Simulation summary

In the lab, MgO (rocksalt, Fm-3m) shows a band gap of 7.67 eV (direct). At the DFT-PBEsol level, magnesium monoxide in R3m shows a calculated bandgap of 3.44 eV.
According to DFT-HSE06, As1 Ca2 N1 Zn1 in P21/m has a calculated bandgap of 1.52 eV.
At the r²SCAN+SOC level, copper trifluoride in C2/m shows a calculated bandgap of 1.55 eV.
According to HSE03, In4PAsSb2 in Pmm2 has a calculated bandgap of 0.18 eV.
According to r²SCAN+D3(BJ), RbCdYBr5Cl in P1 (+2% uniaxial strain along [001]) has a calculated bandgap of 4.00 eV.
According to vdW-DF3-opt2, As1 Ga2 In1 P2 in I-4m2 (P = 1 GPa) has a calculated bandgap of 0.65 eV.
In experiments on LiF (Fm-3m), the optical gap is 12.6 eV (lowest exciton). At the DFT (LDA) level, lithium fluoride shows a calculated bandgap of 9.29 eV.
At the DD-RSH-CAM level, Al2 In1 O6 Y1 in R-3 shows a calculated bandgap of 7.35 eV.
According to DD-PBE0, AlBN2 in Pm (+3.6% biaxial strain in the (100) plane) has a calculated bandgap of 3.22 eV.
At the GW (G0W0@r²SCAN) level, CaV2O6 in C2/m shows a calculated bandgap of 5.12 eV.
According to GW (G0W0@r²SCAN), Ca1 Mg1 Te2 in P-4m2 has a calculated bandgap of 3.94 eV.
As measured, unstrained Mg2Si (Fm-3m) has a band gap of 0.8 eV (approximate value). According to r²SCAN+rVV10, β-dimagnesium silicide (uniaxial [001] strain of -1.2%) has a calculated bandgap of 0.31 eV.